Computed values

Task: estimate the GFN1-xTB (tight binding) result for Ge₂Si in Cmcm.
Answer: polycrystalline shear modulus in the Voigt-Reuss-Hill approximation 35.82 GPa and Young's modulus E in the Hill approximation 92.48 GPa

Task: estimate the DFT (PBEsol) result for rock-salt silver(I) chloride.
Answer: polycrystalline shear modulus in the Voigt-Reuss-Hill approximation 7.61 GPa, Young's modulus E in the Hill approximation 21.86 GPa, stiffness matrix element C11 77.98 GPa, stiffness matrix element C12 46.55 GPa and stiffness matrix element C44 4.47 GPa
Experimentally, it has a shear modulus of 7.1 GPa, a Young's modulus of 20 GPa, a C11 of 59.85 GPa (NaCl type, single crystal, 300 K), a C12 of 36.11 GPa (NaCl type, single crystal, 300 K, adiabatic) and a C44 of 6.25 GPa (NaCl structure, single crystal, 298 K).

Task: estimate the GFN1-xTB (tight binding) result for iridium (Ir).
Answer: polycrystalline shear modulus in the Voigt-Reuss-Hill approximation 109.6 GPa, Young's modulus E in the Hill approximation 280.6 GPa, stiffness matrix element C11 351.2 GPa, stiffness matrix element C12 143.4 GPa, stiffness matrix element C44 113.6 GPa and Voigt-Reuss-Hill Poisson ratio ν_VRH 0.280
In the lab, it shows a shear modulus of 209.7 GPa, a Young's modulus of 527 GPa (dynamic), a C11 of 580 GPa (single crystal, 300 K), a C12 of 242 GPa (single crystal, 300 K), a C44 of 270 GPa (0 K) and a Poisson's ratio of 0.26 (fcc, 293 K).

Q: What does DFT (PBE) give for Al₂GaAs₃ in P3m1 (same cell size and shape as GaAl₂P₃)?
A: The polycrystalline shear modulus in the Voigt-Reuss-Hill approximation is 40.89 GPa, the Young's modulus E in the Hill approximation is 109.0 GPa, the stiffness matrix element C11 is 173.4 GPa, the stiffness matrix element C12 is 81.60 GPa and the stiffness matrix element C13 is 71.59 GPa.

Task: estimate the PET-OMat-S (machine-learned potential) result for ordered Ta₀.₅Nb₀.₅P in P6̄m2.
Answer: polycrystalline shear modulus in the Voigt-Reuss-Hill approximation 120.3 GPa, Young's modulus E in the Hill approximation 298.2 GPa, stiffness matrix element C11 276.4 GPa, stiffness matrix element C12 121.7 GPa, stiffness matrix element C13 130.3 GPa and stiffness matrix element C33 438.9 GPa

Q: What does rev-vdW-DF2 give for orthorhombic GeS in Pnma?
A: The polycrystalline shear modulus in the Voigt-Reuss-Hill approximation is 23.75 GPa, the Young's modulus E in the Hill approximation is 57.23 GPa and the Voigt-Reuss-Hill Poisson ratio ν_VRH is 0.205.

Q: What does SevenNet-l3i5 (machine-learned potential) give for SnCs₂GeI₆ in P4/m?
A: The polycrystalline shear modulus in the Voigt-Reuss-Hill approximation is 7.38 GPa, the Young's modulus E in the Hill approximation is 18.58 GPa, the stiffness matrix element C11 is 17.55 GPa, the stiffness matrix element C12 is 6.83 GPa, the stiffness matrix element C13 is 9.87 GPa and the stiffness matrix element C33 is 35.29 GPa.

Task: estimate the SevenNet-0 (machine-learned potential) result for PbRb₂SeSO₆ in R3̄m.
Answer: polycrystalline shear modulus in the Voigt-Reuss-Hill approximation 9.47 GPa, Young's modulus E in the Hill approximation 25.43 GPa, stiffness matrix element C11 53.72 GPa, stiffness matrix element C12 23.41 GPa, stiffness matrix element C13 16.42 GPa and stiffness matrix element C33 32.59 GPa